Simulation summary

Crystal	Space group	Functional	Incompressibility [GPa]	observed
Ti2WAl9	#123	EAM (force field)	76	-
IrPdSi2	#31	MACE-MPA-0 (machine-learned potential)	177	-
cobalt	#225	vdW-DF2	178	bulk modulus 187 GPa (fcc)
Co4GeSn	#187	MACE-MPA-0 (machine-learned potential)	182	-
SrHfNi2Sb2	#160	MACE-MPA-0 (machine-learned potential)	64	-
In2BP2As	Imm2	MACE-MPA-0 (machine-learned potential)	67	-
Ni2CN	#123	PET-OMat-S (machine-learned potential)	243	-
AlInO3	#148	PBEsol	199	-
TaNbC	#164	MACE-MPA-0 (machine-learned potential)	260	-
Pb2SiC	#8	MACE-MPA-0 (machine-learned potential)	32	-
Y6ScGaN8	C2/m	PET-OMAD-S (machine-learned potential)	168	-
TaW3CN3	#156	PET-OMat-S (machine-learned potential)	347	-
CdZnTe2	#115	PBEsol	46	-
Ta3Mn3Sb2	Pmm2	PET-OMat-S (machine-learned potential)	102	-
KMgBi	#129	r2SCAN	22	-
LaTe	Pm-3m	r2SCAN	61	LaTe (Fm-3m): bulk modulus 60.6 GPa
zinc-blende AlP	F-43m	GFN1-xTB (tight binding)	70	bulk modulus 95 GPa
TaNb3As2P2	#25	PET-MAD-S 1.6 (machine-learned potential)	163	-
TiMo	#221	PET-OMat-S (machine-learned potential)	168	-
InGaAl2P4	P3m1	SevenNet-l3i5 (machine-learned potential)	70	-
BaSrNb2O6	#225	MACE-MPA-0 (machine-learned potential)	163	-
Sb	Im-3m	PET-OMat-S (machine-learned potential)	62	Sb (R-3m): bulk modulus 41.1 GPa (298 K)
TaNbAl6	#65	MACE-MPA-0 (machine-learned potential)	161	-
simple cubic tin	-	PBEsol	54	Sn (I41/amd): bulk modulus 58.2 GPa (cast)
gold	-	PET-OMat-S (machine-learned potential)	131	bulk modulus 171 GPa (isothermal)
AlB2-type ThNi2	-	MACE-MPA-0 (machine-learned potential)	109	-
hcp iridium	-	GFN1-xTB (tight binding)	211	Ir (fcc, Fm-3m): bulk modulus 383 GPa (powder, 300 K, diamond-anvil cell x-ray diffraction)
BiSb	Fm-3m	MACE-MPA-0 (machine-learned potential)	45	-
Mn3Co2O5	#166	CHGNet 0.3.0 (machine-learned potential)	118	-
aluminum	-	SevenNet-l3i5 (machine-learned potential)	76	bulk modulus 75 GPa (pure, soft)
InGaSb2	#156	PBEsol	47	-
Ga5AlN6	#8	PBE	176	-